First-principles data

optB88-vdW gives TeO3 (Pnna) a calculated energy band gap of 1.59 eV. As measured, TeO3 (VF3-type rhombohedral (phase I, beta-TeO3), R-3c) has a band gap of 3.25 eV (powder).

evGW0@PBEsol gives 2H-MoTe2 (strained +4.5% in shear between [1-100] and [0001]) a calculated energy band gap of 0.98 eV. Experimentally, unstrained MoTe2 (P63/mmc) has a band gap of 1.0 eV (single crystal, resistivity versus temperature).

mBJ predicts that Cs2AuAs (Cmcm) (+1.5% biaxial strain in the (001) plane) has a calculated energy band gap of 1.45 eV.

DFT-HSE06 predicts that triclinic ZnSiO3 (P-1, #2) has a calculated energy band gap of 5.07 eV.

DFT-HSE06 predicts that orthorhombic MgZn2SSe2 (Immm, #71) has a calculated energy band gap of 0.89 eV.

HISS predicts that tetragonal TaAgPtPd (I-4m2, #119) (in the TaRhPtPd lattice) has a calculated energy band gap of 0.00 eV.

DFT-HSE06 gives orthorhombic Cu2CdVS2Se2 (Fmm2, #42) (remark: doubtful) a calculated energy band gap of 0.63 eV.

r2SCAN50 gives tetragonal BeSiSb2 (I-42d, #122) a calculated energy band gap of 2.70 eV.